Calculated properties

We ran DFT-PBEsol on NaNbN2 [R-3m] (+1% biaxial strain in the (0001) plane) and found that its atomic volume is 12 Å³ per atom. We ran optB88-vdW on SnReS4 [P-6m2] and found that its lowest zone-center optical phonon frequency (negative if imaginary) is 19.39 cm-1. We ran DFT-PBEsol on Au2PdSn3 [P-3m1] and found that its atomic volume is 21 Å³ per atom. We ran SevenNet-0+D3(BJ) (machine-learned potential) on HfZrI8 [P2] and found that its Hill shear modulus is 5.68 GPa, its Young's modulus (Voigt–Reuss–Hill average) is 14.72 GPa and its Poisson's ratio from the Hill-averaged bulk and shear moduli is 0.297. When GeSi2 [P3m1] (+2% uniaxial strain along [0001]) is calculated with PET-MAD-S 1.6 (machine-learned potential), the atomic volume is 21 Å³ per atom. We ran MACE-MPA-0 (machine-learned potential) on TaNbC2 [Pmm2] and found that its bulk modulus is 316 GPa. When Hf2P [P-62m] (-1.5% biaxial strain in the (0001) plane) is calculated with MACE-MPA-0 (machine-learned potential), the atomic volume is 18 Å³ per atom. When zinc-blende InP (+1.2% biaxial strain in the (110) plane) is calculated with PET-MAD-S 1.6 (machine-learned potential), the total energy per atom referenced to zero strain is 2.831 meV per atom and the avg. in-plane stress (+ = tension) is 1.459 GPa. When TaNbN2 [Pm] (-1% uniaxial strain along [100]) is calculated with DFT-PBEsol, the atomic volume is 11 Å³ per atom. When SnSi3 [P-4m2] is calculated with DFT-PBE, the bulk modulus is 71 GPa. In experiments on unstrained NaRhO2 (R-3m), the band gap is 1.8 eV (298 K, UV-vis diffuse reflectance). We ran HSE06@PBE on O3-NaRhO2 (+1.5% biaxial strain in the (0001) plane) and found that its computed band gap is 2.9 eV. When Ge5SiC2 [R3m] (+1% biaxial strain in the (0001) plane) is calculated with DFT-PBEsol, the computed band gap is 0.0 eV.